InGaTeS2 in Cmc21; r²SCAN+D3(BJ); calculated density: 4.910 g/cm³; ⟨d_NN⟩: 2.395 Å; a-axis lattice constant: 4.015 Å; lattice parameter b: 20.09 Å; length of lattice vector c: 6.309 Å; mean Te–neighbor distance (2 nearest neighbors): 2.607 Å
Pt2AuIn in P4/mmm; GGA-PBEsol; ΔE_f: -0.3 eV atom⁻¹
Mo2SSeTe2 in Pm, lattice parameters set to Ti2SSeTe2 values; r²SCAN+rVV10; density of states within about 0.2 eV of the Fermi energy: 0.428 states/eV per atom
Ga2Al3P3Sb2 in R3m; HSE; ΔE_f: -0.4 eV atom⁻¹
Ti5Ru in Cmmm, +3% uniaxial strain along [100]; r²SCAN; lowest zone-center optical phonon frequency (negative if imaginary): 105.8 cm⁻¹
InAlN2 in I-42d, -1.5% uniaxial strain along [001], other dimensions held; r²SCAN; energy relative to the unstrained structure: 2.245 meV per atom; stress along the uniaxial loading direction (positive for tension): -3.453 GPa
TaVIr6Al4 in I4/mmm; AM05; computed E_gap: 0.0 eV
BaSrAuZn in R3m; GGA-PBEsol; intrinsic resistivity at 300 K: 41 μΩ·cm
PtAu in P-3m1; PET-OMAD-S (machine-learned potential); ΔE_f: 0.0 eV atom⁻¹
Cr2FeAl in Pmmm; GGA-PBEsol (remark: doubtful); magnetic moment: 0.2 μB per atom
PbGe3 in R3m; LDA; bulk modulus: 57 GPa
Al2AsSb in R3m, +1% [11-20] uniaxial strain; r²SCAN; computed E_gap: 0.8 eV
Hf2Sn in Cmmm; optB88-vdW; lowest zone-center optical phonon frequency (negative if imaginary): 73.27 cm⁻¹
Sc3Se2S in Immm, [001] axis strained by +2%, remaining dimensions unchanged; r²SCAN (remark: without LO-TO splitting); highest Γ-point phonon frequency: 357 cm⁻¹
TaNb3Ti2C3 in P3m1; rVV10; density of states within about 0.2 eV of the Fermi energy: 0.818 states/eV per atom
K2HfBrI5 in I4mm; HSE; computed E_g^dir: 2.949 eV
Hf2Ti2CN3 in P-3m1; GGA-PBEsol; ΔE_f: -1.5 eV atom⁻¹
SrS in P6_3/mmc; vdW-DF3-opt1; cell volume per atom: 27 Å³ per atom; vs expt.: SrS (Fm-3m): volume = 27.14 Å³/atom (diffraction)
SrFe2O6 in P-31m; mBJ (remark: not the ground state); magnetic moment: 0.7 μB per atom
Ru5NiAl6 in P4/mmm; GGA-PBEsol; lowest zone-center optical phonon frequency (negative if imaginary): 71.90 cm⁻¹; ab-plane electron-phonon resistivity at room temperature: 8.859 μΩ·cm; phonon contribution to the c-axis resistivity at room temperature: 18.61 μΩ·cm; electron-phonon interaction constant lambda: 0.328; mean free path l_e of conduction electrons at room temperature: 8.480 nm
NiPtAl2 in I-4m2; HSEsol (remark: without LO-TO splitting); highest Γ-point phonon frequency: 382 cm⁻¹
TaPO5 in P4/nmm; r²SCAN+D3(BJ); static dielectric constant: 12
C2CuN2S2 in P2_1/c; PBEsol+U+SOC; magnetic moment: 0.1 μB per atom
TaAuCu in P-6m2; HSE; lowest zone-center optical phonon frequency (negative if imaginary): 72.50 cm⁻¹